Simulation summary

At the GGA-PBE level, rock-salt MgS in Fm-3m shows a cell volume per atom of 18.3 Å^3/atom. Experimentally, it has a volume of 17.61 Å³/atom (diffraction).
At the GGA-PBEsol level, brookite TiO$_{2}$ ((010)-plane biaxial strain: -0.8%) shows a cell volume per atom of 10.6 Å^3/atom. Experimentally, unstrained TiO2 (Pbca) has a volume of 10.72 Å³/atom (diffraction).
According to DFT-LDA, α-NiS in No. 194 has a cell volume per atom of 12.3 Å^3/atom. Measurements on NiS (P63/mmc) find a volume of 13.60 Å³/atom (diffraction).
According to GGA-PBEsol, Zr2Ag in I4/mmm (at 1.5 GPa) (remark: doubtful) has a cell volume per atom of 20.3 Å^3/atom. As measured, Zr2Ag (I4/mmm) at ambient pressure has a volume of 21.08 Å³/atom (diffraction).
According to GGA-PBEsol, Ti2NiAl5 in P2 has a cell volume per atom of 15.0 Å^3/atom.
According to GGA-PBEsol, PdCoSi in No. 6 has a cell volume per atom of 12.2 Å^3/atom.
According to PET-OMat-S (machine-learned potential), ZrGeO$_{4}$ in No. 119 (at p = 6 GPa) has a cell volume per atom of 12.4 Å^3/atom. In experiments on ZrGeO4 (I41/a) at ambient pressure, the volume is 10.41 Å³/atom (diffraction).
At the MEAM (force field) level, Co$_{3}$NiAl$_{4}$ in No. 146 (-0.5% uniaxial deformation along [11$\bar{2}$0]) shows a cell volume per atom of 12.3 Å^3/atom.
At the PET-OMAD-S (machine-learned potential) level, Ga3Al3NP5 in Pmm2 shows a cell volume per atom of 18.6 Å^3/atom.
At the RPBE level, KLa$_{2}$TaO$_{6}$ in No. 99 shows a cell volume per atom of 16.1 Å^3/atom.
At the PET-OMat-S (machine-learned potential) level, ordered Sn$_{0.125}$Si$_{0.875}$ in No. 146 ((11$\bar{2}$0)-plane biaxial strain: -3%) shows a cell volume per atom of 19.1 Å^3/atom.
At the GGA-PBE level, rock-salt VC in Fm-3m (at 3 GPa) shows a cell volume per atom of 8.9 Å^3/atom. When VC (Fm-3m) at ambient pressure is measured, the volume is 9.14 Å³/atom (diffraction).